rubidium pentafluoroantimonate [Cmcm], Pb at the Sb position (PbSb), 1 out of 4 | DFT-HSE06 | lattice constant a: 6.539 Å | lattice constant b: 14.41 Å | lattice constant c: 6.861 Å | mean distance from the doped site to its 5 nearest neighbours: 2.153 Å | change in volume per atom: 0.603 %
InBN2 [I-42d], C substituting for N, 1 in 16 | DFT-r2SCAN | lattice constant a: 4.514 Å | lattice constant c: 7.649 Å | mean distance from the doped site to its 2 nearest neighbours: 1.646 Å | change in volume per atom: 0.999 %
WPt6Au [P4/mmm], Ga at the Au position (GaAu), 1 out of 4 | DFT-r2SCAN | lattice constant a: 3.963 Å | lattice constant c: 7.874 Å | mean distance from the doped site to its 12 nearest neighbours: 2.796 Å | change in volume per atom: -0.526 %
LaFeSi2 [Cmcm], Al at the Si position (AlSi) (5-fold site), 1 out of 16 | DFT-r2SCAN | lattice constant a: 4.186 Å | lattice constant b: 17.14 Å | lattice constant c: 4.055 Å | mean distance from the doped site to its 5 nearest neighbours: 2.429 Å | change in volume per atom: 0.834 %
LuPb2SbO6 [C2/m] | DFT-r2SCAN | lattice constant a: 10.00 Å | lattice constant b: 5.817 Å | lattice constant c: 5.886 Å
alpha-tin monosulfide [Pnma] | DFT-HSE06 | lattice constant a: 11.38 Å | lattice constant b: 3.962 Å | lattice constant c: 4.495 Å; vs experiment: a = 11.201, b = 3.988, c = 4.332 Å (powder XRD, on the paper's own axes)
ordered Hg0.25Zn0.75S [P-43m], Br at the S position (BrS), 1 out of 16 | DFT-r2SCAN | lattice constant a: 5.576 Å | mean distance from the doped site to its 4 nearest neighbours: 2.742 Å | change in volume per atom: 3.044 %
PbFCl-type BaFI | DFT-PBEsol | lattice constant a: 4.615 Å | lattice constant c: 7.903 Å | density: 5.587 g/cm³ | mean distance to the nearest neighbour: 2.970 Å | shortest distance between two atoms: 2.676 Å; vs experiment: a = 4.654 Å; BaFI (P4/nmm): density = 5.45 g/cm³ (Eu-doped)
Ba2TaN3 [C2/c], P substituting for N (site 1 of 4), 1 in 12 | DFT-HSE06 | lattice constant a: 6.488 Å | lattice constant b: 11.73 Å | lattice constant c: 13.54 Å | mean distance from the doped site to its 2 nearest neighbours: 2.392 Å | change in volume per atom: 6.114 %
YSi3 [I4/mmm], Mo substituting for Y (site 2 of 2), 25% Mo | DFT-r2SCAN | lattice constant a: 7.088 Å | lattice constant c: 10.95 Å | change in volume per atom: -2.655 %
Ti5Sn3 [P63/mcm], Mn at the Ti position (MnTi) (15-fold site), 1 out of 20 | DFT-PBEsol | lattice constant a: 7.980 Å | lattice constant c: 5.376 Å | mean distance from the doped site to its 15 nearest neighbours: 3.171 Å | change in volume per atom: -0.316 %
TiPtGa [P63/mmc] | DFT-r2SCAN | lattice constant a: 4.375 Å | lattice constant c: 5.512 Å | density: 11.36 g/cm³ | mean distance to the nearest neighbour: 2.603 Å | shortest distance between two atoms: 2.526 Å
WRuB4 [P-6m2] | DFT-r2SCAN | lattice constant a: 2.917 Å | lattice constant c: 7.494 Å
BaCaCuAl [R3m], Zn at the Al position (ZnAl), 1 out of 7 | DFT-r2SCAN | lattice constant a: 4.350 Å | lattice constant c: 24.44 Å | mean distance from the doped site to its 3 nearest neighbours: 2.534 Å | change in volume per atom: -0.524 %
Zr2Ni12Si7 [P-3], Zn at the Si position (ZnSi) (6-fold site), 1 out of 14 | DFT-r2SCAN | lattice constant a: 9.181 Å | lattice constant c: 3.533 Å | mean distance from the doped site to its 6 nearest neighbours: 2.376 Å | change in volume per atom: 0.467 %
LaPdHg [P-62m] | DFT-r2SCAN | lattice constant a: 7.821 Å | lattice constant c: 4.042 Å | density: 10.38 g/cm³ | mean distance to the nearest neighbour: 2.968 Å | shortest distance between two atoms: 2.861 Å